Calculated properties

[DFT (r2SCAN)] tetragonal dimolybdenum nitride: aggregate shear modulus = 94.5 GPa, isotropic Young's modulus = 258 GPa, ν (polycrystalline) = 0.365, C11 = 565 GPa, C12 = 161 GPa, C13 = 252 GPa; vs experimental value: Mo2N (fcc, Fm-3m): Young's modulus 401 GPa (film, nanoindentation)
[AM05] BaV6O11 [P63/mmc]: aggregate shear modulus = 91.6 GPa, isotropic Young's modulus = 236 GPa, ν (polycrystalline) = 0.288
[r2SCANh] PrFe4P12 [Im-3]: aggregate shear modulus = 135 GPa, isotropic Young's modulus = 319 GPa, ν (polycrystalline) = 0.184, C11 = 357 GPa, C12 = 74.2 GPa, C13 = 74.2 GPa
[HSEsol] monoclinic indium tantalate: aggregate shear modulus = 80.1 GPa, isotropic Young's modulus = 212 GPa, ν (polycrystalline) = 0.325, C11 = 289 GPa, C12 = 169 GPa, C13 = 168 GPa
[PBE0] cubic nickel(II) oxide: aggregate shear modulus = 108 GPa, isotropic Young's modulus = 277 GPa, ν (polycrystalline) = 0.284, C11 = 391 GPa, C12 = 124 GPa, C13 = 124 GPa; vs experimental value: shear modulus 84 GPa (298 K, fully dense), Young's modulus 231.9 GPa (single crystal, 298 K), Poisson's ratio 0.28 (single crystal, 298 K), C11 271 GPa (298 K, ultrasonic), C12 125 GPa (298 K, ultrasonic)
[r2SCAN+D3] akimotoite (MgSiO3) [R-3]: aggregate shear modulus = 138 GPa, isotropic Young's modulus = 342 GPa, ν (polycrystalline) = 0.238, C11 = 474 GPa, C12 = 155 GPa, C13 = 85.1 GPa; vs experimental value: shear modulus 132 GPa (ilmenite, 298 K, Voigt-Reuss-Hill average), Poisson's ratio 0.24 (akimotoite), C11 472 GPa (ilmenite, single crystal), C12 153 GPa (single crystal, Brillouin spectroscopy at room conditions), C13 70 GPa (ilmenite structure, 298 K); MgSiO3 (phase not stated): Young's modulus 90 GPa (ceramic)
[AM05] α-titanium silicon carbide: aggregate shear modulus = 152 GPa, isotropic Young's modulus = 363 GPa, ν (polycrystalline) = 0.196, C11 = 390 GPa, C12 = 94.3 GPa, C13 = 112 GPa; vs experimental value: shear modulus 144 GPa (polycrystal, 298 K, resonant ultrasound spectroscopy), Young's modulus 338.8 GPa (hexagonal 312 MAX phase, ceramic, 300 K, ultrasonic pulse-echo), Poisson's ratio 0.192 (polycrystal, 298 K, resonant ultrasound spectroscopy)
[B3LYP] orthorhombic Fe7C3 [Pnma] (remark: it relaxed far from the starting structure; perhaps far from converged in the k-mesh): aggregate shear modulus = 68.8 GPa, isotropic Young's modulus = 179 GPa, ν (polycrystalline) = 0.297, C11 = 173 GPa, C12 = 83.5 GPa, C13 = 115 GPa
[MS2] alpha-quartz-type gallium arsenate: aggregate shear modulus = 23.3 GPa, isotropic Young's modulus = 57.6 GPa, ν (polycrystalline) = 0.234, C11 = 54.8 GPa, C12 = 18.1 GPa, C13 = 23.5 GPa; vs experimental value: C11 59.3 GPa (by Brillouin spectroscopy, on a single crystal), C12 21.1 GPa (single crystal, Brillouin spectroscopy)
[DFT-PBEsol] beta-lead(II) fluoride: aggregate shear modulus = 24.1 GPa, isotropic Young's modulus = 65.3 GPa, ν (polycrystalline) = 0.357, C11 = 112 GPa, C12 = 58.3 GPa, C13 = 58.3 GPa; vs experimental value: shear modulus 22.43 GPa (fluorite, single crystal, 298 K, Hill average of single-crystal constants, resonance), Young's modulus 60.6 GPa (β), Poisson's ratio 0.334 (fluorite, single crystal, 298 K, Hill average of single-crystal constants, resonance), C11 88.8 GPa (cubic, single crystal, 300 K), C12 47.2 GPa (fluorite, single crystal)
[DFT-PBEsol] orthorhombic cesium lead bromide: aggregate shear modulus = 6.81 GPa, isotropic Young's modulus = 18.2 GPa, ν (polycrystalline) = 0.339, C11 = 30.2 GPa, C12 = 11.8 GPa, C13 = 17.8 GPa; vs experimental value: Young's modulus 15.8 GPa
[revTPSS] pyrite-type platinum diarsenide: aggregate shear modulus = 89.9 GPa, isotropic Young's modulus = 225 GPa, ν (polycrystalline) = 0.249, C11 = 313 GPa, C12 = 67.4 GPa, C13 = 67.4 GPa
[HSEsol] sphalerite-type cadmium selenide: aggregate shear modulus = 17.0 GPa, isotropic Young's modulus = 46.2 GPa, ν (polycrystalline) = 0.361, C11 = 68.3 GPa, C12 = 48.8 GPa, C13 = 48.8 GPa; vs experimental value: CdSe (F-43m): Young's modulus 53 GPa (film, on GaSb (211)B substrate, nanoindentation); CdSe (P63mc): shear modulus 15.3 GPa, Poisson's ratio 0.37
[B3LYP] strontium nitrate [Pa-3]: aggregate shear modulus = 9.56 GPa, isotropic Young's modulus = 25.8 GPa, ν (polycrystalline) = 0.349, C11 = 37.2 GPa, C12 = 24.3 GPa, C13 = 24.3 GPa; vs experimental value: shear modulus 13.8 GPa (298 K, Hill average of single-crystal elastic constants), Young's modulus 30.9 GPa (293 K, Hill average of single-crystal elastic constants), Poisson's ratio 0.302 (298 K, Hill average of single-crystal elastic constants), C11 42.55 GPa (293 K, ultrasonic), C12 29.21 GPa (293 K, ultrasonic)
[PBE+U] half-Heusler HfCoSb: aggregate shear modulus = 82.4 GPa, isotropic Young's modulus = 207 GPa, ν (polycrystalline) = 0.257, C11 = 272 GPa, C12 = 76.7 GPa, C13 = 76.7 GPa; vs experimental value: Young's modulus 192 GPa (half-Heusler, polycrystal, PEM)
[vdW-DF2] rutile tin dioxide [P42/mnm]: aggregate shear modulus = 76.8 GPa, isotropic Young's modulus = 197 GPa, ν (polycrystalline) = 0.282, C11 = 186 GPa, C12 = 126 GPa, C13 = 107 GPa; vs experimental value: shear modulus 101.7 GPa, Young's modulus 263 GPa (298 K), Poisson's ratio 0.294 (rutile, 298 K, Hill average from single-crystal constants, ultrasonic pulse), C11 261.7 GPa (single crystal), C12 177.2 GPa (single crystal), C13 155.5 GPa (cassiterite (rutile structure), 298 K)
[vdW-DF3-opt2] zircon-type gadolinium vanadate: aggregate shear modulus = 46.2 GPa, isotropic Young's modulus = 124 GPa, ν (polycrystalline) = 0.340, C11 = 235 GPa, C12 = 44.7 GPa, C13 = 81.5 GPa
[B3LYP] potassium iodide [Fm-3m]: aggregate shear modulus = 5.73 GPa, isotropic Young's modulus = 14.4 GPa, ν (polycrystalline) = 0.260, C11 = 22.1 GPa, C12 = 4.0 GPa, C13 = 4.0 GPa; vs experimental value: shear modulus 6.21 GPa, Young's modulus 14 GPa, Poisson's ratio 0.3, C11 27.4 GPa (cubic, single crystal, 298 K), C12 4.5 GPa (295 K)
[revTPSS] cubic spinel germanium nitride: aggregate shear modulus = 162 GPa, isotropic Young's modulus = 395 GPa, ν (polycrystalline) = 0.219, C11 = 374 GPa, C12 = 164 GPa, C13 = 164 GPa; vs experimental value: shear modulus 141 GPa (γ, spinel, nanoindentation)
[MS2] B2 thallium(I) chloride: aggregate shear modulus = 11.2 GPa, isotropic Young's modulus = 29.7 GPa, ν (polycrystalline) = 0.327, C11 = 46.2 GPa, C12 = 19.7 GPa, C13 = 19.7 GPa; vs experimental value: shear modulus 9.24 GPa (CsCl type, 300 K, Hill average from single-crystal constants, ultrasonic pulse), Young's modulus 24 GPa, Poisson's ratio 0.33 (CsCl type, 300 K, Hill average from single-crystal constants, ultrasonic pulse), C11 40.3 GPa (cubic, single crystal, 298 K), C12 15.5 GPa (cubic, single crystal, 298 K)
[vdW-DF2] orthorhombic potassium sulphate: aggregate shear modulus = 16.8 GPa, isotropic Young's modulus = 43.3 GPa, ν (polycrystalline) = 0.286, C11 = 64.6 GPa, C12 = 21.6 GPa, C13 = 20.4 GPa; vs experimental value: shear modulus 17.4 GPa, Young's modulus 44.1 GPa, Poisson's ratio 0.27
[vdW-DF2] Be3Mn4Si3O12S [P-43n]: aggregate shear modulus = 44.8 GPa, isotropic Young's modulus = 118 GPa, ν (polycrystalline) = 0.317, C11 = 155 GPa, C12 = 84.3 GPa, C13 = 84.3 GPa
[SCAN] rock-salt NaBr [Fm-3m]: aggregate shear modulus = 14.9 GPa, isotropic Young's modulus = 36.5 GPa, ν (polycrystalline) = 0.229, C11 = 49.1 GPa, C12 = 9.1 GPa, C13 = 9.1 GPa; vs experimental value: shear modulus 11.6 GPa, Young's modulus 29 GPa, Poisson's ratio 0.27 (single crystal, 300 K, isotropic average of handbook single-crystal elastic constants), C11 38.7 GPa (rock-salt, single crystal, 293 K), C12 9.7 GPa (rock-salt, single crystal, 293 K)
[LAK] beta-brass (CuZn): aggregate shear modulus = 43.6 GPa, isotropic Young's modulus = 117 GPa, ν (polycrystalline) = 0.338, C11 = 136 GPa, C12 = 112 GPa, C13 = 112 GPa; vs experimental value: shear modulus 36.9 GPa (298 K, Hill average of single-crystal elastic constants, ultrasonic), Poisson's ratio 0.356 (298 K, adiabatic, Hill average of single-crystal elastic constants, ultrasonic), C11 129.1 GPa (bcc, single crystal, ordered), C12 109.7 GPa (experiment); CuZn (bcc): Young's modulus 98.067 GPa (polycrystal)